anatase-type tin dioxide, (001) biaxial strain, ε∥ = +2.4%, ε⊥ = 0 by GW (G0W0 from PBE) -> computed lowest direct band-gap energy E_dir 2.963 eV [observed: unstrained SnO2 (rutile, P42/mnm): band gap 3.5 eV]
eta-Co₆Mo₆C by PBE -> unit-cell edge length a 10.85 Å [observed: a = 10.903 Å (powder, 295 K, X-ray diffraction)]
Pt₃Nb (#221) by PBEsol -> wavenumber of the lowest-lying optical phonon at the Brillouin zone centre (negative if imaginary) 107.3 1/cm
Cr₄Cu₃PbO₁₂ (#148) by PBE+U -> magnetization M 0.25 Bohr magnetons per atom
Zn₂CdMgO₄ (#1) by PBE0 -> computed bandgap energy 3.21 eV
cadmium cyanamide (#166) by MACE-MPA-0 (machine-learned potential) -> atomic volume 13.8 Å³/atom [observed: volume 13.10 Å³/atom (diffraction)]
ordered WS₁.₇₅Te₀.₂₅ (#156) by PET-OMAD-S+D3(BJ) (machine-learned potential) -> wavenumber of the lowest-lying optical phonon at the Brillouin zone centre (negative if imaginary) 21.20 1/cm
Ca2OsH6 (Fm-3m), +2% biaxial strain in the (110) plane by PBEsol -> crystal density 4.887 g/cm³, mean nearest-neighbor separation 1.891 Å, d_min(Ca–first shell) 2.502 Å, maximum distance from Ca to its first-shell neighbors 2.579 Å, strain perpendicular to the (110) plane -1.085 %
ordered Mg₀.₅Cd₀.₅Te (#156) by MACE-MPA-0+D3(BJ) (machine-learned potential) -> atomic volume 34.2 Å³/atom
Ta₂TiSi₆ (#21) by PBEsol -> unit-cell edge length a 4.729 Å, b lattice parameter 8.219 Å, lattice constant c 6.554 Å, crystal density 7.540 g/cm³, mean nearest-neighbor separation 2.554 Å
HfMoN2 (P-6m2), -2% biaxial strain in the (0001) plane by PET-MAD-S 1.6 (machine-learned potential) -> wavenumber of the lowest-lying optical phonon at the Brillouin zone centre (negative if imaginary) 146.8 1/cm
InBNSb (#156), (0001) plane strained biaxially by -1.2% by PET-MAD-S 1.6 (machine-learned potential) -> atomic volume 17.0 Å³/atom
SnF2 (P42/mnm) by PBEsol -> E_f -2.19 eV/atom [observed: SnF2 (C2/c): formation enthalpy -648.5 kJ/mol (298.15 K)]
ordered AlSe₀.₅S₀.₅ (#187) by PET-OMAD-S+D3(BJ) (machine-learned potential) -> wavenumber of the lowest-lying optical phonon at the Brillouin zone centre (negative if imaginary) -90.96 1/cm
PtHfS₂Se₂ (#10) by optB88-vdW -> atomic volume 22.8 Å³/atom
ordered Sn₀.₂₅Si₀.₂₅Ge₀.₅ (#122), -1% uniaxial deformation along [001] by PBE -> wavenumber of the lowest-lying optical phonon at the Brillouin zone centre (negative if imaginary) 63.62 1/cm